A (11-20) film of MoN (about 7 Å thick, with Nb for the outermost Mo) was studied in LDA, where its electronic DOS g(E<sub>F</sub>) equals 0.555 states/eV per atom.
A neutral missing phosphorus atom (VP) (next to 3 P and 1 Ta) in TaP<sub>4</sub> (tantalum phosphide) (C2/c, no. 15) (30-atom host supercell) was studied in GGA-PBEsol, where its electronic DOS in a window of about ±0.4 eV centered on the Fermi energy equals 0.402 states/eV per atom.
The (10-11) facet of Cu-Al compound Cu<sub>2</sub>Al<sub>3</sub> (R-3m, no. 166) (4.9 Å slab) was studied in GGA-PBE (remark: doubtful), where its electronic DOS in a window of about ±0.2 eV centered on the Fermi energy equals 0.286 states/eV per atom.
Neutral antisite arsenic on the phosphorus sublattice (AsP) in B<sub>12</sub>AsP (R3m, no. 160) (56-atom host supercell) was studied in HSE06@PBE, where its calculated largest energy gap near the Fermi level equals 3.312 eV and its calculated E<sub>gap</sub> (HOMO-LUMO) equals 3.312 eV.
Within PBE+D3(BJ), arsenic at the sulfur position (AsS) (site 1 of 2) in SnZrS<sub>2</sub>Se<sub>2</sub> (P3m1, no. 156) (25% As-doped) is found to have a cell length a of 3.685 Å, a lattice parameter c of 12.18 Å, an average distance from the impurity site to the 3 nearest atoms of 2.811 Å and a volume change per atom of 0.915 %.
Within GGA-PBEsol, ordered Hf<sub>0.5</sub>Zr<sub>0.5</sub>MoC<sub>2</sub>(010) (C2/m, no. 12) (6.3 Å slab) is found to have a surface energy γ of 3.08 J/m².
Within r2SCAN+D3(BJ), gallium at the germanium position (GaGe) in ordered Ge<sub>0.2</sub>Si<sub>0.8</sub>C (I-4m2, no. 119) (site fraction 1/5) is found to have a calculated largest energy gap near the Fermi level of 1.649 eV and a calculated E<sub>gap</sub> (HOMO-LUMO) of 0.000 eV.
Within GGA-PBE, the (010) facet of K<sub>2</sub>NaAlAs<sub>2</sub> (potassium sodium aluminum arsenide) (Ibam, no. 72) (22.7 Å slab) is found to have a calculated smallest valence-to-conduction band gap at the same k-point of 1.029 eV.
A neutral interstitial carbon atom (C<sub>i</sub>) in Ti-Nb-Al compound TiNb<sub>2</sub>Al<sub>9</sub> (C2/m, no. 12) (36-atom host supercell) was studied in GGA-PBE, where its electronic DOS in a window of about ±0.4 eV centered on the Fermi energy equals 0.235 states/eV per atom.
Within PET-MAD-S 1.6+D3(BJ) (machine-learned potential), BiAs3SeTe5 (Cm) is found to have a bulk elastic modulus of 25 GPa.
CuAl2-type CrSb<sub>2</sub>(101) (8.6 Å slab) was studied in r²SCAN, where its electronic DOS in a window of about ±0.2 eV centered on the Fermi energy equals 0.569 states/eV per atom, its spin polarisation near the Fermi level equals 14.26 % and its largest atomic spin magnetic moment equals 3.437 μ_B.
Within GGA-PBE, a neutral Al vacancy in InAlPAs (Pmm2) (32-atom cell) (remark: doubtful: the moment doesn't fit the electron count, so bands are partly filled on this k-mesh) is found to have a calculated largest energy gap near the Fermi level of 0.752 eV and a calculated E<sub>gap</sub> (HOMO-LUMO) of 0.000 eV.
The (010) surface of Nb2AsP (Imm2) (3.4 Å film) was studied in GGA-PBE, where its average nearest-neighbor distance ⟨d<sub>NN</sub>⟩ equals 2.450 Å, its distance between the top and bottom atomic planes of the slab equals 4.819 Å and its shortest nearest-neighbor distance equals 2.411 Å.
ordered Mg<sub>0.5</sub>Zn<sub>0.5</sub>O (P3m1, no. 156) was studied in GGA-PBEsol, where its calculated largest energy gap near the Fermi level equals 1.729 eV and its calculated E<sub>gap</sub> (HOMO-LUMO) equals 1.729 eV. Measurements on Mg0.5Zn0.5O (alloy, P63mc) find a band gap of 4.5 eV (film).
Niobium at the titanium position (NbTi) in ordered Hf<sub>0.75</sub>Ti<sub>0.25</sub>N (Pm-3m, no. 221) (site fraction 1/4) was studied in GGA-PBEsol, where its cell length a equals 4.442 Å, its average distance from the impurity site to the 6 nearest atoms equals 2.277 Å and its volume change per atom equals 0.446 %.
Within LDA, L10 CuAu(110) (8.0 Å slab) is found to have a calculated bandgap energy of 0.00 eV.
wurtzite AlSb(11-20) (P6<sub>3</sub>mc, no. 186) (8.7 Å slab) was studied in GGA-PBEsol, where its electron affinity (EA) equals 3.87 eV. Experimentally, AlSb (zincblende, F-43m) has an electron affinity of 3.6 eV (300 K).
Within Stillinger-Weber (force field), ordered HgS<sub>0.5</sub>Se<sub>0.5</sub> (Pmn2<sub>1</sub>, no. 31) is found to have an average volume per atom of 26.6 Å^3/atom.
ordered MnSe<sub>0.5</sub>Te<sub>0.5</sub>(11-20) (R3m, no. 160) (8.5 Å slab) was studied in GGA-PBEsol (remark: not the ground state), where its surface energy γ equals 0.39 J/m².
The (11-20) facet of GdInN<sub>2</sub> (gadolinium indium nitride) (R-3m, no. 166) (5.2 Å slab) was studied in GGA-PBE, where its total magnetic moment per atom equals 1.74 μB per atom.
The (11-20) facet of WP (tungsten phosphide) (P-6m2, no. 187) (8.0 Å slab) was studied in GGA-PBEsol, where its WF equals 4.74 eV.
Within LDA, fluorine at the oxygen position (FO) (site 2 of 3) in Li<sub>3</sub>CrO<sub>4</sub> (lithium chromium oxide) (Pmn2<sub>1</sub>, no. 31) (12.5% F-doped) is found to have a cell spin magnetic moment of 3 μ_B and a largest atomic spin magnetic moment of 1.351 μ_B.
Within MACE-MPA-0 (machine-learned potential), calcium at the scandium position (CaSc) in ScLuSi<sub>2</sub>O<sub>7</sub> (C2, no. 5) (site fraction 1/4) is found to have a ΔE<sub>sub</sub> of 2.25 eV.
Within revPBE+D3(BJ), germanium at the gallium position (GeGa) in ordered In<sub>0.25</sub>Ga<sub>0.25</sub>Al<sub>0.5</sub>N (Pm, no. 6) (site fraction 1/4) (remark: doubtful: it includes the strain energy of another functional's geometry) is found to have a ΔE<sub>sub</sub> of 1.80 eV.
Within GGA-PBE, the (100) facet of LaLuS<sub>3</sub> (lanthanum lutetium sulfide) (P2<sub>1</sub>/m, no. 11) (20.6 Å slab) is found to have an electron affinity (EA) of 3.57 eV.
ordered Ta<sub>0.25</sub>Nb<sub>0.75</sub> (Fm-3m, no. 225) was studied in GGA-PBE, where its bulk elastic modulus equals 177 GPa.
Within GGA-PBEsol, Fe2Co (Fmmm) is found to have a total magnetic moment per atom of 2.22 μB per atom.
Platinum at the cobalt position (PtCo) (next to 6 Co, 1 Ge and 6 Si) in ordered CoGe<sub>0.25</sub>Si<sub>0.75</sub> (R3, no. 146) (12.5% Pt-doped) was studied in GGA-PBEsol (remark: doubtful), where its cell spin magnetic moment equals 0.188 μ_B and its largest atomic spin magnetic moment equals 0.029 μ_B.
Within GGA-PBEsol, Ti3S4 (P63/m) is found to have an average volume per atom of 18.2 Å^3/atom.
Within PBEsol+D3(BJ), a neutral Sn vacancy (site 1 of 2) in MgSn3O4 (Pmm2) (32-atom cell) is found to have a calculated largest energy gap near the Fermi level of 0.728 eV and a calculated E<sub>gap</sub> (HOMO-LUMO) of 0.000 eV.
Within LDA, Ga<sub>8</sub>PN<sub>7</sub> (Fm-3m, no. 225) (remark: doubtful: it includes the strain energy of another functional's geometry) is found to have a formation energy referenced to the Fm-3m phases of GaN and GaP of 193.2 meV per atom.
Within GGA-PBEsol, the (001) facet of MgZr<sub>2</sub>O<sub>5</sub> (magnesium zirconium oxide) (Cmcm, no. 63) (10.4 Å slab) is found to have a surface energy γ of 1.63 J/m².